DFT results

We ran r²SCAN+rVV10 on PrCd2Sb in P4/mmm and found that its bulk elastic modulus is 59 GPa.

When Dy$_{2}$Cd$_{3}$ in Cmcm is calculated with r2SCAN meta-GGA, the average volume per atom is 25 Å³ per atom.

When the Ba$_{2}$SnS$_{4}$ (10$\bar{1}$) surface in P2$_{1}$/c is calculated with r2SCAN meta-GGA, the E$_{surf}$ is 0.3 J/m2.

We ran r²SCAN+rVV10 on CeYbSe$_{3}$ in Cmcm and found that its average volume per atom is 26 Å³ per atom. When it is measured, the volume is 25.98 Å³/atom (diffraction).

When Sn$_{4}$S$_{5}$ in I4/m is calculated with HSE06+D3, the average volume per atom is 23 Å³ per atom.

When the NiCuBi$_{2}$ (01$\bar{1}$2) surface in P$\bar{3}$m1 (no spin) is calculated with r2SCAN meta-GGA, the vacuum work function is 4.3 eV.

When pyrochlore Cd$_{2}$Ta$_{2}$O$_{7}$ is calculated with r2SCAN meta-GGA, the enthalpy of formation is -2.5 eV atom⁻¹.

We ran DFT (PBEsol) on the CoSi$_{4}$ (100) surface in I4/mmm (no spin) and found that its E$_{surf}$ is 1.4 J/m2.

When the (001) surface of Mg2TiO4 in P4122 is calculated with HSE06, as a correction to r²SCAN, the HSE06 electron affinity is 1.89 eV and the IP_HSE06 is 7.20 eV.

When Hf$_{3}$Ge$_{2}$ in P4/mbm is calculated with r²SCAN+rVV10, the enthalpy of formation is -0.8 eV atom⁻¹.

When the V$_{2}$Cr$_{2}$C$_{3}$ (131) surface in Cmcm is calculated with r2SCAN meta-GGA, the E$_{surf}$ is 2.2 J/m2.

When ThPdAl in P$\bar{6}$2m is calculated with DFT-LDA, the average volume per atom is 20 Å³ per atom.

We ran r2SCAN meta-GGA on CdAlSbS in Pca2$_{1}$ and found that its r2SCAN electronic dielectric constant is 7.73.

We ran r²SCAN+rVV10 on CaPd$_{4}$Al$_{8}$ in I4/mmm and found that its modulus of rigidity (G) is 76 GPa and its modulus of elasticity is 190 GPa.

When SrSbF$_{5}$ in Pbcm is calculated with HSE06 hybrid DFT, the calculated smallest direct gap is 6.33 eV.

When MgTi(PO$_{4}$)$_{2}$ in Pmc2$_{1}$ is calculated with r²SCAN+U, the total magnetic moment per atom is 0.0 μ_B/atom.